Crystal  Space group  System  Theory  Remark  Result  experiment
Sr2OI2  Ibam  -  r²SCAN  -  formation energy -2.50 eV/atom  -
ordered CdS<sub>0.25</sub>Se<sub>0.25</sub>Te<sub>0.5</sub>  P3m1  -  r²SCAN  -  volume 31.0 Å³/atom  -
SrGa  C2/m  -  r²SCAN  -  lattice constant a 7.548 Å; lattice constant b 4.333 Å; lattice constant c 8.718 Å; density 3.817 g/cm³; mean distance to the nearest neighbour 2.926 Å; mean distance from Sr to its 6 nearest neighbours 3.377 Å  -
YCu<sub>3</sub>P  P4mm  -  PET-OMat-S (machine-learned potential)  -  shear modulus (Hill average) 51.24 GPa; Young's modulus (Hill average) 132.9 GPa; elastic constant C11 175.3 GPa; elastic constant C12 66.59 GPa; elastic constant C13 86.34 GPa; elastic constant C33 151.4 GPa  -
RuGa<sub>2</sub>  I4/mmm  -  TPSS  doubtful: it includes the strain energy of another functional's geometry  formation energy -0.40 eV/atom  RuGa2 (Fddd): formation enthalpy -123 kJ/mol (give or take 0.017, by direct synthesis calorimetry)
ordered Sn<sub>0.5</sub>Ge<sub>0.5</sub>Se<sub>0.5</sub>Te<sub>0.5</sub>  R3m  -  PBEsol  -  formation energy -0.26 eV/atom  -
InGaBSb<sub>3</sub>  Imm2  -  r²SCAN  -  computed band gap 0.00 eV  -
Pt<sub>3</sub>ZnGa<sub>2</sub>  P4/mmm  -  optB88-vdW  -  density of states within about 0.2 eV of the Fermi level 0.293 states/eV per atom  -
Al<sub>2</sub>WO<sub>6</sub>  P-31m  -3.6% (0001) biaxial strain, out-of-plane dimension fixed  PBEsol  -  static dielectric constant 18.3  -
Cs<sub>3</sub>TlF<sub>4</sub>  R3m  (0001) in-plane biaxial strain of +1%  HSE06  -  computed band gap 5.19 eV  -
RbNa<sub>2</sub>TaSe<sub>4</sub>  I-42m  at 8 GPa  HSE06  -  computed smallest direct gap 2.686 eV  -
Zn2SeTe  R3m  +2% biaxial strain in the (0001) plane  SevenNet-0 (machine-learned potential)  -  energy relative to the unstrained cell 5.402 meV/atom; mean in-plane stress, positive in tension 1.621 GPa  -
ordered Al<sub>0.75</sub>In<sub>0.25</sub>Se  Pm-3m  +1.6% strain applied along the [110] axis  HSE06  -  volume 21.5 Å³/atom  -
Li<sub>2</sub>CdGeSe<sub>2</sub>Te<sub>2</sub>  Fmm2  (010) in-plane biaxial strain of -1%  M05  -  computed band gap 2.48 eV  -
WCo3Al2  P4/mmm  -0.75% biaxial strain in the (001) plane  HSE06  -  volume 11.4 Å³/atom  -
AlGeP  R3m  -  PBEsol  -  lowest optical phonon at the zone centre (negative if imaginary) 68.04 cm⁻¹  -
Hf2CrIn  P4/mmm  +1.6% uniaxial strain along [100]  r²SCAN  -  lowest optical phonon at the zone centre (negative if imaginary) 82.92 cm⁻¹  -
RhPt<sub>2</sub>Zn<sub>4</sub>  I4/mmm  -  sX-LDA  doubtful  density of states within about 0.2 eV of the Fermi level 0.281 states/eV per atom  -
VPtTe<sub>4</sub>  P-3m1  -  BEEF-vdW  -  lowest optical phonon at the zone centre (negative if imaginary) 24.32 cm⁻¹  -
MnPd<sub>2</sub>PtO<sub>6</sub>  Cmmm  (001) in-plane biaxial strain of +0.75%  TASK  -  density of states within about 0.2 eV of the Fermi level 0.336 states/eV per atom; spin polarisation near the Fermi level -7.06 %; largest spin moment on one atom 4.421 μB  -
Hf<sub>2</sub>NbTe<sub>2</sub>  I4/mmm  -  HSE06+D3(BJ)  without LO-TO splitting  highest zone-center phonon frequency 243 cm-1  -
ordered In<sub>0.25</sub>Ga<sub>0.75</sub>Sb<sub>0.25</sub>As<sub>0.75</sub>  Pm  -  r²SCAN  -  computed smallest direct gap 0.264 eV  -
CdHgZn6S8  P3m1  -  PBEsol  doubtful  mean electronic relative permittivity 6.677; mean lattice thermal conductivity at 300 K 4.163 W/(m K); lattice thermal conductivity across the c axis at 300 K 5.380 W/(m K); lattice thermal conductivity along the c axis at 300 K 1.730 W/(m K); mean lattice thermal conductivity at 300 K with a single isotope of each element 4.385 W/(m K); long-wavelength refractive index (mean over directions) 2.584  -
SrAl2C2  P-3m1  -  TASK  -  mean electron effective mass 0.35 m_e  -